{"formula": "Au₅V", "sg": "P2/m", "case": "+1.5% biaxial strain in the (001) plane", "xc": "LDA (VWN)", "calculated electronic band gap [eV]": 0.0}
{"formula": "AuBa₂O₂Cl", "sg": "R3̄m", "case": "+2% biaxial strain in the (11-20) plane", "xc": "MACE-MPA-0 (machine-learned potential)", "strain energy E_s [meV per atom]": 3.736, "average in-plane stress (σ_xx + σ_yy)/2 (tensile > 0) [GPa]": 1.079}
{"formula": "SnZn4Se4Te", "sg": "R3m", "xc": "rVV10", "mean atomic volume [Å³/atom]": 27}
{"formula": "ZnMn3Te4", "sg": "R3m", "xc": "hybrid DFT (HSE06)", "remark": "not the ground state", "E_f [eV atom⁻¹]": -0.7}
{"formula": "Zn₆HgCdTe₈", "sg": "P3m1", "xc": "DFT (r2SCAN)", "E_f [eV atom⁻¹]": -0.5}
{"formula": "HgLiBr₃", "sg": "C2/m", "case": "+1% biaxial strain in the (001) plane", "xc": "DFT (LDA)", "calculated electronic band gap [eV]": 1.7}
{"formula": "Rb₂GeF₄Br₂", "sg": "I4/mmm", "case": "+1.5% biaxial strain in the (100) plane", "xc": "DFT (r2SCAN)", "remark": "without LO-TO splitting", "highest phonon wavenumber at q = 0 (without LO–TO splitting) [cm⁻¹]": 582}
{"formula": "RhMoNbTa", "sg": "F4̄3m", "xc": "DFT (PBEsol)", "calculated electronic band gap [eV]": 0.0}
{"formula": "AlCuIr₂", "sg": "Fm3̄m", "xc": "DFT (r2SCAN)", "density ρ [g/cm3]": 14.98, "avg. NN distance r_NN [Å]": 2.576, "a [Å]": 5.949, "average of the 8 shortest interatomic distances from the Ir site [Å]": 2.576}
{"formula": "Sr₂Ge₄Sb₃As", "sg": "Cm", "xc": "vdW-DF3-opt1", "remark": "doubtful: it includes the strain energy of another functional's geometry", "E_f [eV atom⁻¹]": -0.4}
{"formula": "FeEu₂H₆", "sg": "Fm3̄m", "case": "-1% biaxial strain in the (001) plane", "xc": "DFT (PBEsol)", "remark": "without LO-TO splitting", "highest phonon wavenumber at q = 0 (without LO–TO splitting) [cm⁻¹]": 1602}
{"formula": "Ta4AlGe", "sg": "I422", "xc": "MS-B86bl", "mean atomic volume [Å³/atom]": 17}
{"formula": "TaNa₃Se₄", "sg": "I4̄2m", "case": "at 3 GPa", "xc": "sX-LDA", "calculated lowest direct bandgap [eV]": 2.950}
{"formula": "ordered Si₀.₅Ge₀.₅", "sg": "P2₁", "xc": "DFT (PBEsol)", "remark": "doubtful", "mean clamped-ion dielectric constant": 28.93, "n_∞ (orientational average)": 5.379}
{"formula": "In₃Sc₂Y", "sg": "P4/mmm", "xc": "r²SCAN+SOC", "electronic DOS in a window of about ±0.2 eV centered on the Fermi energy [states/eV per atom]": 0.553}
{"formula": "NbBiO₄", "sg": "Cmc2₁", "lab value": "NbBiO4 (P-1): volume 13.55 Å³/atom (diffraction)", "xc": "hybrid DFT (HSE06)", "mean atomic volume [Å³/atom]": 14}
{"formula": "AuIn3As2Te2", "sg": "P-4m2", "xc": "DFT (PBEsol)", "remark": "without LO-TO splitting", "highest phonon wavenumber at q = 0 (without LO–TO splitting) [cm⁻¹]": 207}
{"formula": "TiLa₂CaO₆", "sg": "R3", "xc": "DFT (r2SCAN)", "remark": "doubtful", "Debye temperature (elastic) [K]": 424.9}
{"formula": "Ta2NbSi2", "sg": "P4/mbm", "xc": "LDA (VWN)", "remark": "doubtful: it includes the strain energy of another functional's geometry", "mixing energy relative to Nb₃Si₂ and Ta₃Si₂ in the P4/mbm structure [meV per atom]": 16.55}
{"formula": "MgCdInBi", "sg": "Pmmm", "case": "-0.8% uniaxial strain along [001]", "xc": "DFT (r2SCAN)", "mean atomic volume [Å³/atom]": 25}
{"formula": "CaCd2Zn2Te5", "sg": "R3m", "xc": "PET-MAD-S 1.6 (machine-learned potential)", "mean atomic volume [Å³/atom]": 34}
{"formula": "Zr2Ge", "sg": "I4/mcm", "xc": "hybrid DFT (HSE06)", "calculated electronic band gap [eV]": 0.0}
{"formula": "AlGa₃Sc₂N₆", "sg": "Cmmm", "xc": "PET-OMAD-S (machine-learned potential)", "remark": "without LO-TO splitting", "highest phonon wavenumber at q = 0 (without LO–TO splitting) [cm⁻¹]": 723}
{"formula": "MoNaCl₆", "sg": "R3̄", "case": "+1% uniaxial strain along [0001]", "xc": "DFT (LDA)", "magnetic moment per atom [μ_B/atom]": 0.1}